Co7LiCu4 intermetallic in Pmm2, No. 25 by PBEsol → V/N 10.8 A^3/atom
CsLiAg4Bi2 in P3m1 by PBEsol → E_f -0.09 eV/atom
cubic Laves phase ScNi2, uniaxial [001] strain of +1% by r2SCAN-L → density of electronic states g(E) within roughly 0.2 eV on either side of the Fermi level 0.728 states/eV per atom
tungsten molybdenum sulfide (WMo2S6), nanosheet by rev-vdW-DF2 → E_vac − E_VBM 6.03 eV
Mo3PtS7Te in Pm, -2.4% uniaxial strain along [100] by GFN1-xTB (tight binding) (remark: doubtful: it relaxed to a cell whose proportions differ from the given one's by over 8%) → computed smallest valence-to-conduction band gap at the same k-point 0.663 eV
sodium copper selenide (NaCuSe) in P6_3/mmc, No. 194 by PBE0-1/3 → V/N 20.1 A^3/atom [measured: NaCuSe (P4/nmm): volume = 19.11 Å³/atom (diffraction)]
magnesium tin cadmium selenide (Mg2SnCdSe4) in C2/m, No. 12, (010) plane strained biaxially by -1.5% by GW (G₀W₀@PBEsol) → computed Eg 0.77 eV
ordered Sn0.5Ge0.5S2, nanosheet, using the SnGeSe4 cell parameters by HSE06 → E_vac − E_VBM 7.49 eV
palladium nickel germanide (PdNi3Ge2) in P3m1, No. 156 by PET-OMat-S (machine-learned potential) → Voigt–Reuss–Hill shear modulus 29.46 GPa, polycrystalline Young's modulus (Hill) 82.95 GPa, elastic constant C11 231.0 GPa, elastic constant C12 183.1 GPa, elastic constant C13 117.7 GPa, elastic constant C33 145.8 GPa
Ba3SSe2 in Immm, No. 71, +3% [001]/[100] shear strain by r2SCAN → harmonic mean of the directional hole effective masses 0.564 m_0, total energy per atom referenced to zero strain 3.809 meV/atom, σ_shear 1.148 GPa
MgPt4Ni2Pd2 intermetallic in Imm2, No. 44 by TM → density of electronic states g(E) within roughly 0.2 eV on either side of the Fermi level 0.945 states/eV per atom, spin polarization ratio near the Fermi energy -30.84 %, highest spin magnetic moment among all atomic sites 0.788 Bohr magnetons
TaIrGe in P-43m by HISS → density of electronic states g(E) within roughly 0.4 eV on either side of the Fermi level 0.317 states/eV per atom
copper tin telluride (Cu2SnTe3) in Imm2, No. 44, (010) plane strained biaxially by +0.5% by PBEsol → density of electronic states g(E) within roughly 0.2 eV on either side of the Fermi level 0.154 states/eV per atom, total energy per atom referenced to zero strain 0.423 meV/atom, average of the two in-plane principal stresses (tension taken as positive) 0.470 GPa
VMo2Se2Te4 in P3m1, No. 156 by SCAN+rVV10 → magnetic moment 0.12 μB/atom
WAu5 intermetallic in Cmmm, No. 65 by PET-OMat-S (machine-learned potential) → Voigt–Reuss–Hill shear modulus 27.01 GPa, polycrystalline Young's modulus (Hill) 76.72 GPa, νH 0.420, longitudinal acoustic velocity (polycrystalline average) 3.265 km s⁻¹, speed of sound (shear waves, polycrystal) 1.213 km s⁻¹, Debye temperature from elastic constants 157.5 K
tin molybdenum sulfide (SnMoS4), nanosheet, ε_biax = +1.6% in plane by HSE06 → computed smallest valence-to-conduction band gap at the same k-point 0.371 eV
Mo in I4/mmm by HSE06 → density of electronic states g(E) within roughly 0.4 eV on either side of the Fermi level 0.624 states/eV per atom
La2TaNbN4O2 in Pm, No. 6 by MACE-MPA-0 (machine-learned potential) → V/N 13.7 A^3/atom
SnCd5SeTe5 in Pm, No. 6 by PET-OMat-S (machine-learned potential) → V/N 33.2 A^3/atom
ScTi2B6 in P6/mmm by r2SCAN+rVV10 → E_f -1.07 eV/atom
zirconium tungsten platinum sulfide (ZrW2PtS8) in P3m1, No. 156 by r2SCAN+rVV10 → density of electronic states g(E) within roughly 0.4 eV on either side of the Fermi level 0.259 states/eV per atom
CrCoFe6Pt2Ni6 in Cm by PET-OMat-S (machine-learned potential) → lowest zone-center optical phonon frequency (negative if imaginary) 99.68 cm^-1
BaNiS2O8 in R-3, No. 148 by LDA → E_f -2.00 eV/atom
SrAg2Pb2 intermetallic in P4/nmm, No. 129 by PBEsol → E_f -0.22 eV/atom
Fe2Mn3Pt2Ni intermetallic in Pmm2, No. 25, (001) plane strained biaxially by +1.5% by r2SCAN → magnetic moment 2.14 μB/atom
molybdenum vanadium rhenium telluride (Mo2VReTe8) in Imm2, No. 44, (010) plane strained biaxially by +1% by r2SCAN+rVV10 → harmonic mean of the directional hole effective masses 1.535 m_0, total energy per atom referenced to zero strain 2.324 meV/atom, average of the two in-plane principal stresses (tension taken as positive) 1.473 GPa
scandium bismuth sulfide (Sc2BiS) in R-3m, No. 166 by BLYP → computed Eg 0.00 eV
MgGa2GeN4 in Pmm2, No. 25 by PBEsol → Voigt–Reuss–Hill shear modulus 89.33 GPa, polycrystalline Young's modulus (Hill) 226.9 GPa, νH 0.270, longitudinal acoustic velocity (polycrystalline average) 7.375 km s⁻¹, speed of sound (shear waves, polycrystal) 4.138 km s⁻¹
Cd3GeS3Te in Amm2, No. 38 by r2SCAN → harmonic mean of the directional hole effective masses 0.660 m_0
Ti3Mo2C2N3 in R3m, No. 160, 16 GPa by r2SCAN+rVV10 (remark: doubtful: the average over energy may be far from the value at the Fermi level itself, and can even change the other way) → density of electronic states g(E) within roughly 0.2 eV on either side of the Fermi level 0.394 states/eV per atom
niobium disulphide in R-3m, No. 166 by rVV10 → density of electronic states g(E) within roughly 0.2 eV on either side of the Fermi level 0.664 states/eV per atom, average electron speed at the Fermi level 4.011 10⁵ m/s, Voigt–Reuss–Hill shear modulus 19.65 GPa, polycrystalline Young's modulus (Hill) 51.63 GPa, elastic constant C11 140.5 GPa, elastic constant C12 35.35 GPa
ReNi4Pd2Zn intermetallic in P-4m2, No. 115 by LDA → density of electronic states g(E) within roughly 0.2 eV on either side of the Fermi level 0.792 states/eV per atom